{"formula": "GeSi5", "sg": "Pmm2", "xc": "GGA-PBEsol", "calculated maximum bandgap in the neighbourhood of the Fermi energy [eV]": 0.339, "calculated energy gap between occupied and unoccupied states [eV]": 0.339}
{"formula": "Zr3Ge2SiN8", "sg": "Imm2", "case": "In substituting for Zr (6-fold site), 1 in 6", "xc": "GGA-PBEsol", "remark": "doubtful", "calculated maximum bandgap in the neighbourhood of the Fermi energy [eV]": 0.896}
{"formula": "Ba2SrCaO4", "sg": "P2/m", "case": "neutral Ba vacancy (site 1 of 2), 32-atom cell", "xc": "DSH", "remark": "doubtful", "calculated maximum bandgap in the neighbourhood of the Fermi energy [eV]": 2.638}
{"formula": "Li3HTeO4", "sg": "P21/m", "xc": "r2SCAN+SOC", "calculated maximum bandgap in the neighbourhood of the Fermi energy [eV]": 4.131, "calculated energy gap between occupied and unoccupied states [eV]": 4.131}
{"formula": "CdZn5S5Se", "sg": "Cm, no. 8", "case": "neutral selenium antisite on the sulfur site (SeS) (site 1 of 5), calculated in a cell of 36 atoms", "xc": "r²SCAN", "calculated maximum bandgap in the neighbourhood of the Fermi energy [eV]": 1.919, "calculated energy gap between occupied and unoccupied states [eV]": 1.919}
{"formula": "ordered Cd0.8Zn0.2S", "sg": "I-4, no. 82", "case": "substitutional bromine on the sulfur site (BrS) (next to 4 Cd), on 1 of 15 sublattice sites", "xc": "GGA-PBEsol", "calculated maximum bandgap in the neighbourhood of the Fermi energy [eV]": 1.097, "calculated energy gap between occupied and unoccupied states [eV]": 0.000}
{"formula": "NiC2N2S2", "sg": "C2/m, no. 12", "case": "substitutional gallium on the nickel site (GaNi), on 1 of 4 sublattice sites", "xc": "HISS", "remark": "doubtful", "calculated maximum bandgap in the neighbourhood of the Fermi energy [eV]": 1.607, "observed": "undoped NiC2N2S2 (C2/m): band gap 2.5 eV (powder, diffuse reflectance)"}
{"formula": "Ba2MgP2", "sg": "Ibam, no. 72", "case": "neutral magnesium vacancy defect (VMg), calculated in a cell of 30 atoms", "xc": "HSE", "calculated maximum bandgap in the neighbourhood of the Fermi energy [eV]": 1.403, "calculated energy gap between occupied and unoccupied states [eV]": 0.000}
{"formula": "Sr2MnSi2O7 melilite", "case": "neutral oxygen vacancy defect (VO) (site 1 of 3), calculated in a cell of 48 atoms", "xc": "HSE", "calculated maximum bandgap in the neighbourhood of the Fermi energy [eV]": 4.202, "calculated energy gap between occupied and unoccupied states [eV]": 4.202, "M_tot per cell [μB]": 20, "maximum local spin moment [μB]": 4.264}
{"formula": "potassium lanthanum sulfide (KLaS2)", "sg": "R-3m, no. 166", "xc": "HISS", "calculated maximum bandgap in the neighbourhood of the Fermi energy [eV]": 3.894, "calculated energy gap between occupied and unoccupied states [eV]": 3.894, "observed": "KLaS2 (R-3m): optical gap 3.82 eV (at room temperature, from the photoluminescence excitation spectrum, on a lightly Eu-doped single crystal)"}
{"formula": "RuGaF6", "sg": "R-3, no. 148", "xc": "BLYP", "calculated maximum bandgap in the neighbourhood of the Fermi energy [eV]": 1.128, "calculated energy gap between occupied and unoccupied states [eV]": 0.218}
{"formula": "CdGa4O7", "sg": "C2/c, no. 15", "case": "substitutional silicon on the gallium site (SiGa) (site 2 of 2), on 1 of 8 sublattice sites", "xc": "HSE", "calculated maximum bandgap in the neighbourhood of the Fermi energy [eV]": 3.569, "calculated energy gap between occupied and unoccupied states [eV]": 0.000}